DFT results

Q: What does PET-OMAD-S (machine-learned potential) give for LiPd [P-6m2] (-1.5% biaxial strain in the (10-10) plane)?
A: The average volume per atom is 13.2 A^3/atom.
As measured, unstrained LiPd (P-6m2) has a volume of 13.76 Å³/atom (diffraction).